Computed values

crystal	symmetry	case	functional	remark	result	measured
BaCaZnP2	Cmc21	-	r2SCAN+rVV10 and r2SCAN	-	elastic constant (C44) 27.7 GPa; elastic constant (C55) 39.2 GPa; elastic constant (C66) 49.7 GPa	-
orthorhombic barium metaniobate	C222$_1$	-	DFT-r2SCAN	-	percent change of axes for 1 percent of volume (a) 0.49; percent change of axes for 1 percent of volume (b) 0.21; percent change of axes for 1 percent of volume (c) 0.30	-
triclinic Na$_2$HPO$_4$·H$_2$O	P$\bar{1}$	-	DFT-r2SCAN	without LO-TO splitting	highest zone-center phonon frequency 3480 cm-1	-
orthorhombic AlSr$_2$SbS$_5$	Cmc2$_1$	-	DFT-r2SCAN	-	mean electronic permittivity 6.06	-
spiroffite-type Co$_2$Te$_3$O$_8$	-	-	r2SCAN+U	-	energy above hull 0.0 meV/atom; density 5.46 g/cm³; formation energy with spin-orbit coupling -1.244 eV/atom	formation enthalpy = -1514 kJ/mol, or -1.207 eV/atom (powder, 298.15 K, acid-solution calorimetry in 5 N HCl)
Ta2NiRuSn2	I-42d	holes	HSE06 with spin–orbit coupling	-	highest power factor over relaxation time (with a coefficient of at least 100 microvolt per K, 300 K) 14 ×10¹⁰ W/(m K² s)	-
InS	P63/mmc	electrons	r2SCAN with spin–orbit coupling	-	Seebeck coefficient at 300 K (doping 1e+18 per cm³) -279 μV/K; Seebeck coefficient at 300 K (doping 1e+19 per cm³) -111 μV/K; Seebeck coefficient at 300 K (doping 1e+20 per cm³) -33 μV/K	-
Na2B2O4(OH)4·6H2O	P-1	-	r2SCAN+rVV10	without LO-TO splitting	highest zone-center phonon frequency 3722 cm-1	highest zone-centre phonon = 3590 cm⁻¹ (powder, Raman and infrared spectroscopy)
tetragonal intermetallic Hf$_2$Pd$_2$InBi	I$\bar{4}$2d	-	HSE06 with spin–orbit coupling	-	undoped Seebeck coefficient with scattering by density of states (300 K) -534 μV/K; undoped Seebeck coefficient with scattering by density of states (600 K) -216 μV/K; undoped Seebeck coefficient with scattering by density of states (900 K) -137 μV/K	-
LiSr4Si4N8F	P4nc	at 300 K	DFT-r2SCAN	-	frequency below which heat is carried (50%) 62 cm-1; frequency below which heat is carried (90%) 346 cm-1	-
rhombohedral strontium stannate (SrSnO$_3$)	R$\bar{3}$	-	DFT-r2SCAN	-	nearest neighbours (Sn–O) 2.07 Å; nearest neighbours (Sr–O) 2.43 Å	-
HgZnSe2	I-42d	-	r2SCAN+rVV10 and r2SCAN	-	strongest infrared line 193 cm-1; strongest infrared line's intensity 209 km/mol; total infrared intensity 773 km/mol; highest polar longitudinal frequency 237 cm-1	-
tetragonal NbNdNaKO$_5$	P4/nmm	-	DFT-r2SCAN	-	highest phonon frequency 850 cm-1; highest longitudinal phonon frequency at gamma 850 cm-1; mean phonon frequency 309 cm-1; Debye temperature of the mean phonon frequency 593 K; widest phonon gap 52 cm-1; zero point energy 57.5 meV/atom	-
orthorhombic rubidium silver vanadium sulfide Rb$_2$AgVS$_4$	Fddd	-	r2SCAN+rVV10	-	mean on site force constant (Rb) 30 N/m; mean on site force constant (Ag) 73 N/m; mean on site force constant (V) 381 N/m; mean on site force constant (S) 129 N/m	-
tetragonal potassium bifluoride	-	electrons as charge carriers	r2SCAN with spin–orbit coupling	-	Seebeck coefficient at 900 K (doping 1e+18 per cm³) -565 μV/K; Seebeck coefficient at 900 K (doping 1e+19 per cm³) -368 μV/K; Seebeck coefficient at 900 K (doping 1e+20 per cm³) -181 μV/K	-
D019 Ir$_3$W	-	absolute temperature 300 K	DFT-r2SCAN	metallic, and in good metals electrons carry most of the heat; the lattice part leaves out scattering by electrons, so may be too high	electronic thermal conductivity by Wiedemann Franz at 300 K 41 W/(m K); lattice thermal conductivity (a) 20 W/(m K); lattice thermal conductivity (b) 20 W/(m K); lattice thermal conductivity (c) 34 W/(m K)	-